According to DFT (PBEsol), the point defect La_i (q = 0) in tetragonal LaOF (24-atom cell) has a computed largest energy gap near the Fermi level of 3.106 eV and a computed gap between the highest occupied and lowest unoccupied levels of 0.201 eV.
According to DFT (PBE), Al6P2AsSb3 [#25] has a computed largest energy gap near the Fermi level of 0.911 eV and a computed gap between the highest occupied and lowest unoccupied levels of 0.911 eV.
At the HSE06+D3(BJ) level, the point defect Al_Ge in GeSi2O6 [#5] (1 in 4) shows a computed largest energy gap near the Fermi level of 5.850 eV, a computed gap between the highest occupied and lowest unoccupied levels of 0.623 eV, a total spin magnetic moment of the cell of 1 μ_B and a largest atomic spin magnetic moment of 0.255 μ_B.
At the DFT (PBEsol) level, Hg3Te2Br2 [#199] shows a computed largest energy gap near the Fermi level of 1.762 eV and a computed gap between the highest occupied and lowest unoccupied levels of 1.762 eV. As measured, it has a band gap of 2.5 eV.
At the DFT (PBE) level, HfZr2GeO8 [Pm] shows a computed largest energy gap near the Fermi level of 3.874 eV and a computed gap between the highest occupied and lowest unoccupied levels of 3.874 eV.
According to mBJ, the point defect Sn_Au in NaAuF4 [#140] (1 in 4) (remark: doubtful) has a computed largest energy gap near the Fermi level of 1.855 eV.
At the WC level, the point defect Ga_Ge in ordered Ge0.5Si0.5O2 [#20] (1 in 4) shows a computed largest energy gap near the Fermi level of 4.279 eV and a computed gap between the highest occupied and lowest unoccupied levels of 0.000 eV.
According to DFT (PBE), F substituting for O (3-fold site) in Zr3TiO8 [Fmm2] (1 in 16) (remark: doubtful: it relaxed to a cell whose proportions differ from the given one's by over 8%) has a computed largest energy gap near the Fermi level of 3.139 eV and a computed gap between the highest occupied and lowest unoccupied levels of 0.000 eV.
According to hybrid DFT (HSE06), Mn substituting for Zn in Zn2SSe [P-4m2] (25% Mn) has a computed largest energy gap near the Fermi level of 2.480 eV, a computed gap between the highest occupied and lowest unoccupied levels of 2.480 eV, a total spin magnetic moment of the cell of 5 μ_B and a largest atomic spin magnetic moment of 4.428 μ_B.
According to DFT (r2SCAN), the point defect Cd_Te (q = 0) (next to 3 Cd and 1 Mg) in ordered Mg0.5Cd0.5Te [#160] (under -2% of biaxial strain in the (0001) plane ({111} on the underlying cubic axes), 28-atom cell) has a computed largest energy gap near the Fermi level of 0.885 eV and a computed gap between the highest occupied and lowest unoccupied levels of 0.461 eV.
According to HSE06+D4, the point defect Zn_Ga in β-InGaO3 (1 in 6) has a computed largest energy gap near the Fermi level of 2.185 eV, a computed gap between the highest occupied and lowest unoccupied levels of 0.338 eV, a total spin magnetic moment of the cell of 1 μ_B and a largest atomic spin magnetic moment of 0.316 μ_B. Experimentally, undoped InGaO3 (β-Ga2O3 type, C2/m) has a band gap of 3.3 eV (approximate).
At the HSE06@PBE level, a neutral Al vacancy (site 2 of 4) in InAl2N3 [Cm] (36-atom cell) shows a computed largest energy gap near the Fermi level of 1.020 eV, a computed gap between the highest occupied and lowest unoccupied levels of 0.458 eV, a total spin magnetic moment of the cell of 2.999 μ_B and a largest atomic spin magnetic moment of 0.231 μ_B.
According to DFT (PBEsol), the point defect N_S (next to 1 Hf and 2 Sn) in HfTiSn2S8 [#12] (12.5% N) has a computed largest energy gap near the Fermi level of 0.441 eV and a computed gap between the highest occupied and lowest unoccupied levels of 0.000 eV.
According to PBEsol+D3(BJ), a sheet of BiSb3Te6 has a computed largest energy gap near the Fermi level of 0.720 eV and a computed gap between the highest occupied and lowest unoccupied levels of 0.720 eV.
At the HSE06@PBE level, ordered Si0.5Ge0.25Sn0.25 [#115] shows a computed largest energy gap near the Fermi level of 0.677 eV and a computed gap between the highest occupied and lowest unoccupied levels of 0.677 eV.
According to DFT (PBE), TiSn3S8 [#166] has a computed largest energy gap near the Fermi level of 0.429 eV and a computed gap between the highest occupied and lowest unoccupied levels of 0.429 eV.
According to DFT (PBEsol), Ba2Hf7O16 [R-3] has a computed largest energy gap near the Fermi level of 3.970 eV and a computed gap between the highest occupied and lowest unoccupied levels of 3.970 eV.
According to TPSS, ZnSiCl6 [#148] has a computed largest energy gap near the Fermi level of 2.632 eV and a computed gap between the highest occupied and lowest unoccupied levels of 2.632 eV.
According to hybrid DFT (HSE06), a neutral Te-on-S antisite in Cd3SSeTe [P3m1] (24-atom cell) has a computed largest energy gap near the Fermi level of 0.979 eV and a computed gap between the highest occupied and lowest unoccupied levels of 0.979 eV.
At the HSE06@PBE level, rutile GeO2 [#136] shows a computed largest energy gap near the Fermi level of 2.969 eV and a computed gap between the highest occupied and lowest unoccupied levels of 2.969 eV. Experiment gives it a band gap of 4.68 eV (rutile).
At the HSE06@PBE level, a neutral Se vacancy (site 1 of 8) in InGa7Se8 [P3m1] (48-atom cell) shows a computed largest energy gap near the Fermi level of 0.762 eV and a computed gap between the highest occupied and lowest unoccupied levels of 0.762 eV.
At the hybrid DFT (HSE06) level, Ba2ZrTiO6 [#225] shows a computed largest energy gap near the Fermi level of 3.908 eV and a computed gap between the highest occupied and lowest unoccupied levels of 3.908 eV. In the lab, Ba2ZrTiO6 (alloy, Pm-3m) shows a band gap of 3.3 eV (diffuse reflectance).
According to HSE06@PBE, Ag substituting for Si (site 2 of 4) in SiO2 [P1] (1 in 8) has a computed largest energy gap near the Fermi level of 3.719 eV, a computed gap between the highest occupied and lowest unoccupied levels of 0.799 eV, a total spin magnetic moment of the cell of 1 μ_B and a largest atomic spin magnetic moment of 0.150 μ_B. When undoped SiO2 (quartz, P3121) is measured, the band gap is 9.0 eV (approximate).
According to hybrid DFT (HSE06), M-YTaO4 has a computed largest energy gap near the Fermi level of 5.743 eV and a computed gap between the highest occupied and lowest unoccupied levels of 5.743 eV. Measurements on it find a band gap of 5.0 eV (transmittance).